Calculated properties

paraelectric CsH2PO4, +0.75% biaxial strain in the (001) plane | HSE06@PBE | calculated band gap Eg 6.8 eV
Li2MgTa2O7 in I4/mmm, #139 | HSE06@PBE | calculated band gap Eg 4.0 eV
FeO in Fm-3m, started as rocksalt | PBEsol | calculated band gap Eg 0.0 eV
beta-AgI | HSE06 | calculated band gap Eg 2.0 eV; vs measured: band gap = 2.8 eV
beta-HfNBr | HSE06 | calculated band gap Eg 2.8 eV
SnSSe, 2D sheet | r2SCAN | calculated band gap Eg 1.3 eV
AlB3N2As2 in P3m1, #156, on the lattice of AlB3N2P2 | MS2 | calculated band gap Eg 0.0 eV
ordered Ge1.5Si1.5N4 in P-6, #174, +2.4% biaxial strain in the (11-20) plane | PBE0@PBE | calculated band gap Eg 4.7 eV
CsPbF3 in I4/mcm, #140 | PBEsol | calculated band gap Eg 3.0 eV
Al3As2Sb in P3m1, #156, +4.5% shear strain between [11-20] and [1-100] | PBEsol | calculated band gap Eg 0.4 eV
NbTiGe2 in Pmmm, on the lattice of HfTiGe2 | PBE | calculated band gap Eg 0.0 eV
Hf3TiO8 in P-4m2 | r²SCAN0 | calculated band gap Eg 4.9 eV
NaLaZr2O6 in Imm2, +1.8% shear strain between [010] and [001] | PBE | calculated band gap Eg 3.7 eV
Co3IrSi4 in R3, #146 | PBE | calculated band gap Eg 0.0 eV
ordered Sc0.8Al0.2N in R-3m, #166, +3% biaxial strain in the (0001) plane, other dimensions held | PBE | calculated band gap Eg 0.2 eV
TiTaNbRu3 in Amm2, #38, -3.6% biaxial strain in the (010) plane | r2SCAN | calculated band gap Eg 0.0 eV